Computed values

According to r²SCAN+rVV10, the cesium iron chromium fluoride Cs2FeCrF8 (No. 189) has a density of 4.32 g/cm³, an energy above competing phases of 6 meV/atom and a cohesive energy of 4.47 eV/atom.
According to r²SCAN+U+rVV10, nickel trichloride (No. 2) has a magnetic moment of 0.00 μB per atom.
According to DFT-r2SCAN, (TeOCl2)(Br2) (P1) has a volume of 31.5 Å³ per atom.
At the r²SCAN+rVV10 level, the potassium strontium magnesium phosphide KSr2Mg2P3 (No. 166) shows a density of 2.75 g/cm³ and a cohesive energy of 3.35 eV/atom.
According to DFT-r2SCAN, the Lu-In compound Lu2In3 (No. 83) has a volume of 24.4 Å³ per atom.
According to DFT-HSE06, calcium metagermanate (No. 167) has a theoretical band gap of 3.68 eV.
At the DFT-r2SCAN level, Li2FeO2 (R-3m) shows a formation energy of -1.65 eV per atom.
According to r²SCAN+rVV10, HfSe2S3 (P21/m) has a formation energy of -0.71 eV per atom.
According to r²SCANh, the lutetium bismuth zirconium oxide Lu2BiZrO4 (No. 123) has a magnetic moment of 0.00 μB per atom.
When BeF2 (P6222) is measured, the volume is 12.43 Å³/atom (diffraction). According to DFT-PBE, BeF2 (I-42d) has a volume of 13.8 Å³ per atom.
According to r²SCAN+rVV10, the rubidium neodymium scandium selenide Rb2NdScSe4 (No. 164) has a volume of 29.8 Å³ per atom.
At the r²SCAN+rVV10 level, Rb5Nb4VO15 (Pm) shows a formation energy of -2.70 eV per atom.
Measurements on CdTe (phase not stated) find a band gap of 1.5 eV (unstressed). At the DFT-HSE06 level, CdTe (Pm-3n) shows a theoretical band gap of 1.54 eV.
At the DFT-r2SCAN level, the niobium molybdenum nitride Nb5MoN3 (No. 8) shows a magnetic moment of 0.00 μB per atom.
According to DFT-r2SCAN, the Li-Ba-Cd compound Li3BaCd6 (No. 191) has a magnetic moment of 0.00 μB per atom.
According to DFT-r2SCAN, Pr10Si6O20(CN2)N4 (No. 2) has a volume of 13.7 Å³ per atom.
At the r²SCAN+rVV10 level, CdBrCl (P63mc) shows a formation energy of -1.23 eV per atom.
According to DFT-PBE, the Li-Au compound Li4Au3 (No. 220) has a theoretical band gap of 0.00 eV.
According to DFT-HSE06, cubic cesium titanium iodide has a theoretical least direct gap of 1.82 eV.
Experimentally, YAs (Fm-3m) has a density of 5.59 g/cm³ (298 K). According to DFT-HSE06, rocksalt yttrium arsenide (No. 225) has a density of 5.53 g/cm³ and an energy above competing phases of -277 meV/atom.
As measured, SrCl2 (Fm-3m) has a band gap of 7.5 eV (Cl K and L2). At the DFT-PBE level, cotunnite-type strontium chloride shows a theoretical least direct gap of 5.37 eV.
According to DFT-r2SCAN, the copper palladium vanadium sulfide CuPd2VS4 (No. 111) has a formation energy of -0.59 eV per atom.
At the r²SCAN+rVV10 level, NaAg2SI (No. 127) shows a formation energy of -0.57 eV per atom.
At the r²SCAN+U fit to orders level, Ca2V3O8 (C2/m) shows a magnon bandwidth by the fit to orders of 74 meV, a Curie-Weiss temperature by the fit to orders of 78 K and a spin-wave stiffness by the fit to orders of 40 meV Å².